First-principles data

At the PBE level, Ta$_{2}$NbSi$_{6}$ [C222] (ε$_{biax}$ = -0.8% in the (100) plane) shows a longest Si bond length in the first coordination shell of 2.843 Å and a relative change in the (100) interplanar spacing of 0.336 %. At the r2SCAN+rVV10 level, TiMo$_{2}$CN$_{2}$ [P-3m1] (remark: doubtful: it includes the strain energy of another functional's geometry) shows a formation enthalpy of -0.75 eV atom⁻¹. According to PBE, Fe2MnAlO6 [P4/mmm] (at 8 GPa) has a unit cell dimension a of 3.622 Å, a unit cell dimension c of 7.304 Å, a ρ of 5.017 g/cm3, a mean nearest-neighbour (NN) spacing of 1.928 Å and a mean bond length between the Fe site and its 12 nearest neighbours of 2.578 Å. According to SevenNet-0 (machine-learned potential), ThIr$_{2}$Si$_{2}$ [P4/nmm] (remark: without LO-TO splitting) has a highest phonon wavenumber at q = 0 (without LO–TO splitting) of 386 cm⁻¹. According to LDA, ordered InSb$_{0.75}$P$_{0.25}$ [P-43m] (uniaxial [110] strain of -0.75%) has a mean atomic volume of 31.1 Å³/atom. According to LDA, WC-type vanadium mononitride has a mean atomic volume of 8.2 Å³/atom. In the lab, VN (Fm-3m) shows a volume of 8.79 Å³/atom (diffraction). At the r2SCAN level, a 2D sheet of ordered GaTe$_{0.5}$Se$_{0.5}$ (-1% in-plane uniaxial strain perpendicular to the shortest lattice vector) shows a mean nearest-neighbour (NN) spacing of 2.499 Å, a thickness d from the bottommost to the topmost atom of 4.856 Å, a minimum distance from Te to its nearest neighbors of 2.622 Å, a longest Te bond length in the first coordination shell of 2.626 Å and a resulting in-plane strain in the transverse direction of 0.235 %. According to PBEsol, TaAs (tantalum arsenide) [P-62m] has a calculated VBM–CBM gap of 0.00 eV. At the PBE level, Cs$_{4}$V$_{2}$Ga$_{7}$ [R-3m] shows a magnetization M of 0.49 μB/atom. According to PBE, MnNiAl [P6$_{3}$/mmc] has a magnetization M of 1.08 μB/atom. At the LDA level, AuGaSeTe [P-3m1] shows an electronic density of states near the Fermi level (within about 0.2 eV) of 0.624 states/eV per atom. At the PBE level, ordered Hf$_{0.5}$Ti$_{0.5}$VO$_{4}$ [P2] (ε$_{biax}$ = -0.8% in the (001) plane) shows a magnetization M of 0.17 μB/atom. At the MACE-MPA-0 (machine-learned potential) level, BSc$_{2}$N$_{3}$ [P3m1] shows a formation enthalpy of -0.96 eV atom⁻¹. At the MACE-MPA-0 (machine-learned potential) level, NbSiC$_{2}$ [P-4m2] shows an elastic modulus C$_{44}$ of 36.78 GPa, a Poisson's ratio (Hill) of 0.377, a polycrystalline longitudinal sound velocity of 6.278 km/s, an isotropic aggregate V$_{S}$ of 2.791 km/s and a Debye temperature derived from elastic moduli of 407.6 K. At the LDA level, HfZrS4 [P-3m1] (+0.8% biaxial strain in the (0001) plane) shows an energy difference ΔE with respect to the unstrained lattice of 1.352 meV/atom and a ⟨σ$_{∥}$⟩ (tension positive) of 1.364 GPa. According to rigid-ion Morse (force field), ordered Ba$_{0.5}$Ca$_{0.5}$TiO$_{3}$ [Imm2] (remark: doubtful) has a polycrystalline longitudinal sound velocity of 7.656 km/s, an isotropic aggregate V$_{S}$ of 4.349 km/s and a Debye temperature derived from elastic moduli of 626.0 K.